With HSE06, we obtain for SrMn3InAl7Te16 [P1] a site magnetic moment (max.) of 4.53 μB and a saturation magnetic polarisation Js of 0.00 T.
Calculations on CsTaO3 [Fd-3m] with r2SCAN+rVV10 yield an atomic volume of 16 Å^3/atom.
With HSEsol, we obtain for AgIn31Sn8S32 [R3] an enthalpy of formation of -0.6 eV per atom.
Calculations on Ti2Co2GeTe [Pmc21, #26] with r²SCAN yield a calculated E_gap of 0.0 eV.
Calculations on KSrSc6Au8Ge8 [P3m1, #156] with r²SCAN yield a calculated E_gap of 0.0 eV.
With r²SCAN, we obtain for IrIn [Cmcm, #63] a G of 42 GPa and an elastic modulus (E) of 117 GPa.
Calculations on LiAs3O8 [C2/c] with r2SCAN+rVV10 yield a theoretical density of 5.54 g/cm^3 and an atomisation energy per atom of 4.24 eV per atom.
With r2SCAN+rVV10, we obtain for Be7Al2P2S4Cl6 [C222] a bulk modulus B0 of 37 GPa.
Calculations on Sr16Co7PtMo8O48 [P-1, #2] with r2SCAN+U (remark: the magnetic order is undecided) yield a lowest energy among non-FM spin configurations, referenced to FM of -8 meV per magnetic atom.
With r2SCAN+rVV10, we obtain for Be2NF [P-4m2, #115] a theoretical density of 2.72 g/cm^3 and an atomisation energy per atom of 5.29 eV per atom.
Calculations on BaRu2Sb2 [P4/nmm] with r2SCAN+rVV10 yield a theoretical density of 8.51 g/cm^3, an atomisation energy per atom of 4.65 eV per atom and a D(EF) of 0.629 per eV per atom.
Calculations on SrCa3Cu4N4 [P-4m2, #115] (gap: HSE06, wavelength: 589, thickness: 500) with an independent-particle absorption spectrum (r2SCAN, shifted to HSE06's gap) yield a calculated optical absorption edge minus bandgap of 0.09 eV, an index of refraction n for 589 nm light of 3.12 and a birefringence (λ = 589 nm) of 0.420.
Calculations on BaZr4Tc3Sb [I4/mmm] with r²SCAN yield an enthalpy of formation of -0.6 eV per atom.
With r²SCAN, we obtain for Li4SrCu3F12 [Im-3] (remark: the magnetic order is undecided) a site magnetic moment (max.) of 0.76 μB, a saturation magnetic polarisation Js of 0.17 T and a lowest energy among non-FM spin configurations, referenced to FM of 0.0 meV per magnetic atom.
Calculations on Ag2MgO2 [R-3m, #166] with r²SCAN yield an enthalpy of formation of -1.2 eV per atom.
With HSE06, we obtain for Ag2CdGeS4 [I-4, #82] a calculated minimum direct energy gap of 1.97 eV. When Ag2CdGeS4 (Pna21) is measured, the band gap is 2.32 eV (UV/vis/NIR diffuse reflectance).
With a learned potential, on slabs that it relaxed and DFT didn't, we obtain for Ca4WSb4O13 [P4/m, #83] a mean surface energy γ of the equilibrium morphology (slabs relaxed by ML force field, not by DFT) of 0.24 J m-2, a Wulff area fraction of the main facet family from slabs relaxed with a machine-learning potential but not with DFT of 62 %, an equilibrium morphology flatness from MLFF-optimised slabs without DFT re-optimisation of 1, an equilibrium morphology elongation (slabs optimised with an ML potential, not with DFT) of 1.58 and a Wulff shape sphericity (MLIP-relaxed slabs, no DFT relaxation) of 0.87.
With r²SCAN, we obtain for ScNi4In [F-43m, #216] a bulk modulus B0 of 164 GPa.
Calculations on the (10-11) surface plane of Hf5Si3N [P63/mcm, #193] with r²SCAN yield a surface formation energy of 2.2 J m-2.
Calculations on CuAlCl4 [P-42c] with derived from HSE06, and from the study of self-trapping (r2SCAN, with the carrier's self-interaction removed), with any spin-orbit correction yield a calculated band gap (including any spin-orbit correction) minus the self-trapped hole level depth of 3.73 eV.
Calculations on Ca3Mg3TlIn2Si3SbAs2 [P31m, #157] with r2SCAN with spin-orbit coupling yield an E_inv (r2SCAN, negative for inverted bands) of 0.36 eV.
Calculations on Mg3BeS4 [Pmn21, #31] with a calculation of effective masses (r2SCAN on HSE06's structure, without spin-orbit coupling) yield a conduction-band density of states effective mass of 0.30 m₀, a DOS effective mass md* for holes of 1.88 m₀, an average hole effective mass of 1.45 m₀, a minimum energy separation to the next conduction band for states near the CBM of 0.57 eV, a smallest principal value of the conduction-band effective mass tensor of 0.29 m₀ and a m*e along the heaviest axis of 0.33 m₀.
Calculations on Sc2Zr3Ge5 [Cmcm, #63] with r²SCAN yield an enthalpy of formation of -0.9 eV per atom.
Calculations on Sc28InAs18Te14 [P-3m1] (no spin) with r2SCAN+rVV10 yield a calculated E_gap of 0.0 eV.
With HSE06, we obtain for Zn2ZrTiN4 [Pc, #7] an enthalpy of formation of -1.0 eV per atom.
With r²SCAN, we obtain for Ti3TaSiB7 [Cmcm, #63] a magnetization M of 0.0 Bohr magnetons per atom.
Calculations on the (201) surface of MnFe6Al [Cmmm] with r²SCAN yield a surface formation energy of 2.5 J m-2.
With DD-r2SCANH with spin-orbit coupling, we obtain for CsMgCl3 [P63/mmc] an excess of the smallest direct bandgap over the fundamental bandgap at the DD-r2SCANH level of 0.00 eV.
Calculations on the (11-20) surface plane of TiRu2OsAl2 [P-3m1, #164] with r²SCAN (remark: on (11−20), with the saddle 0.63 eV below the gas) yield a r2SCAN N2(g) dissociative chemisorption barrier of 0.00 eV.
With r²SCAN, we obtain for RbK2VO4 [Pnma] a magnetization M of 0.0 Bohr magnetons per atom.
With r2SCAN+rVV10, harmonic, we obtain for LiCa3AlAs2S2 [R3m, #160] a minimum optical phonon frequency at q = 0 (r2SCAN, imaginary given as negative) of 83 cm-1, a r2SCAN wavenumber of the highest optical mode at Γ excluding the non-analytical term of 440 cm-1, a r2SCAN minimum phonon frequency ω_min over cell-doubling modes (< 0 if imaginary) of 43 cm-1, a wavenumber of the largest imaginary mode at the r²SCAN level (written as negative, 0 if absent) of 0 cm-1, an upper limit of the r2SCAN phonon spectrum of 464 cm-1 and an average phonon frequency ⟨ω⟩ calculated with r2SCAN of 217 cm-1.
Calculations on MgIn4Te4 [P-3m1, #164] with r2SCAN+rVV10 yield a theoretical density of 6.30 g/cm^3, a formation energy with respect to competing phases of 45 meV per atom, an atomisation energy per atom of 2.97 eV per atom and a D(EF) of 0.38 per eV per atom.